Ni6V2O9 (No. 12) / HSE06 / calculated smallest direct gap: 3.16 eV / ρ_calc: 6.06 g/cm3 / signed distance to the hull of all other phases (positive above): 27 meV atom⁻¹
β-PbO (Pbcm) / HSE06+D3 / calculated smallest direct gap: 3.20 eV / bandgap calculated with spin–orbit coupling (SOC): 2.83 eV / ρ_calc: 10.03 g/cm3 / signed distance to the hull of all other phases (positive above): 10 meV atom⁻¹ [measured: band gap = 2.7 eV (β-PbO massicot, orthorhombic), density = 9.642 g/cm³ (orthorhombic); PbO (P4/nmm): smallest direct gap = 2.84 eV (300 K, optical absorption)]
KTaB2O6 (No. 33) / r²SCAN / calculated smallest direct gap: 4.46 eV
CaCd2F6 (No. 164) / HSE06 / calculated smallest direct gap: 6.34 eV / bandgap calculated with spin–orbit coupling (SOC): 5.96 eV
NaYSiO4 (Pnma) / HSE06 / calculated smallest direct gap: 6.22 eV / ρ_calc: 3.69 g/cm3 / signed distance to the hull of all other phases (positive above): -27 meV atom⁻¹
ordered Mg1.5Hg0.5OF2 (No. 12) / r²SCAN / calculated smallest direct gap: 4.54 eV
zinc germanium nitride (ZnGeN2) (No. 122) / HSE06 / calculated smallest direct gap: 3.00 eV / bandgap calculated with spin–orbit coupling (SOC): 3.00 eV [measured: ZnGeN2 (Pna21): band gap = 3.4 eV (vapor-liquid-solid grown, photoluminescence); ZnGeN2 (beta-NaFeO2-type orthorhombic, Pna21): band gap = 3.4 eV (powder, UV-vis diffuse reflectance)]
KAg2SbS4 (No. 121) / r2SCAN+rVV10 / calculated smallest direct gap: 1.33 eV
anti-CdCl2-type Cs2O (R-3m) / HSE06+D3 / calculated smallest direct gap: 2.67 eV / bandgap calculated with spin–orbit coupling (SOC): 2.07 eV / ρ_calc: 4.68 g/cm3 / signed distance to the hull of all other phases (positive above): 24 meV atom⁻¹ [measured: smallest direct gap = 2.2 eV (powder, 4.2 K, optical absorption), band gap = 2.0 eV (approximate), density = 4.65 g/cm³ (hexagonal, 298 K)]
WHg7As7P6 (R3) / HSE06 / calculated smallest direct gap: 0.53 eV
LiGeSeS (C2/m) / HSE06 / calculated smallest direct gap: 1.71 eV / bandgap calculated with spin–orbit coupling (SOC): 1.64 eV
LiAgF6 (P-31c) / HSE06 / calculated smallest direct gap: 3.61 eV / bandgap calculated with spin–orbit coupling (SOC): 3.61 eV
K2CuSb (No. 63) / HSE06 / calculated smallest direct gap: 1.98 eV / bandgap calculated with spin–orbit coupling (SOC): 1.74 eV / ρ_calc: 3.30 g/cm3 / signed distance to the hull of all other phases (positive above): -34 meV atom⁻¹
Be2SiS2Br4 (Ibam) / HSE06 / calculated smallest direct gap: 4.95 eV
Ba2ZnS3 (Pnma) / HSE06 / calculated smallest direct gap: 2.95 eV / ρ_calc: 4.49 g/cm3 / signed distance to the hull of all other phases (positive above): -7 meV atom⁻¹ [measured: band gap = 3.18 eV (powder, optical absorption spectrum), density = 4.5 g/cm³ (orthorhombic, experimental)]
Cu2GeSeS2 (Imm2) / HSE06 / calculated smallest direct gap: 0.75 eV / bandgap calculated with spin–orbit coupling (SOC): 0.75 eV / ρ_calc: 4.81 g/cm3 / signed distance to the hull of all other phases (positive above): -10 meV atom⁻¹